Crystal; Symmetry; Case; Method; Remark; Result; experiment
InB5N4P2; Amm2; -; DFT (LDA); -; average DOS within approximately ±0.4 eV of the Fermi level 0.139 states/eV per atom; -
α-NaH2N; Fddd; +3% uniaxial strain along [001]; DFT-PBEsol; -; longest center-to-vertex distance in the N coordination polyhedron 1.035 Å; -
3C-silicon carbide; -; -; DFT-PBEsol; -; K0 221 GPa; bulk modulus 225 GPa (zinc blende (3C, beta), quoted earlier experiment)
Ta3CN2; Imm2; +3% biaxial strain in the (001) plane; MACE-MPA-0 (machine-learned potential); -; mean atomic volume 12 Å^3/atom; -
Ga₃InTe₄; P3m1; -; DFT (LDA); -; average DOS within approximately ±0.2 eV of the Fermi level 0.027 states/eV per atom; -
PtCoB2; Pmn21; -; SevenNet-l3i5 (machine-learned potential); -; "polycrystalline shear modulus in the Voigt-Reuss-Hill approximation 68.50 GPa; aggregate Young's modulus Y (VRH) 189.2 GPa"; -
Ir₁₂EuB₆; R3̄m; -; PBE+U; -; heat of formation -0.2 eV per atom; -
W2SeTe3; P-3m1; P-3m1 order with 20% unlike pairs; PET-OMat-S+D3(BJ) (machine-learned potential); -; mean atomic volume 23 Å^3/atom; -
FeNi; Pmmn; +2% (001) biaxial strain; DFT-r2SCAN; -; "average DOS within approximately ±0.2 eV of the Fermi level 0.785 states/eV per atom; ⟨vF⟩ 3.236 10⁵ m/s; spin polarization ratio near the Fermi energy -65.52 %; largest local magnetic moment (spin contribution) 2.874 μ_B"; unstrained Fe0.5Ni0.5 (alloy, Fm-3m): ordered moment 2.54 μB (single crystal, for Fe, 300 K, disordered, neutron scattering)
Al₄NiPt₃; R3; under biaxial strain of +2.4% in the (0001) plane, other dimensions fixed; DFT-PBEsol; -; "mean distance to the closest neighbouring atom 2.540 Å; shortest Pt–neighbor distance in the first coordination shell 2.550 Å; longest center-to-vertex distance in the Pt coordination polyhedron 3.116 Å"; -
calcium zirconate; I4/mcm; -; MACE-MPA-0+D3(BJ) (machine-learned potential); without LO-TO splitting; top zone-centre optical mode 810 cm⁻¹; -
hafnium titanate; Pmc2₁; +0.75% (100) biaxial strain; DFT-r2SCAN; -; "longest center-to-vertex distance in the Hf coordination polyhedron 2.142 Å; lattice strain perpendicular to the (100) planes -0.323 %"; -
Li2SbAsO6; R-3; R-3 order with 0% unlike pairs; DFT-HSE06; -; calculated E_gap 4.9 eV; -
CuNiCo; P3m1; -; DFT-PBEsol; doubtful: it includes the strain energy of another functional's geometry; heat of formation 0.1 eV per atom; -
LaRbS₂; R3̄m; -1.6% [0001] uniaxial strain; MACE-MPA-0+D3(BJ) (machine-learned potential); -; "strain energy 1.213 meV atom⁻¹; stress along the uniaxial loading direction (positive for tension) -0.799 GPa"; -
Al₃Cu₄Ru₃; Pm; 2.5 GPa; DFT-PBEsol; -; mean atomic volume 13 Å^3/atom; -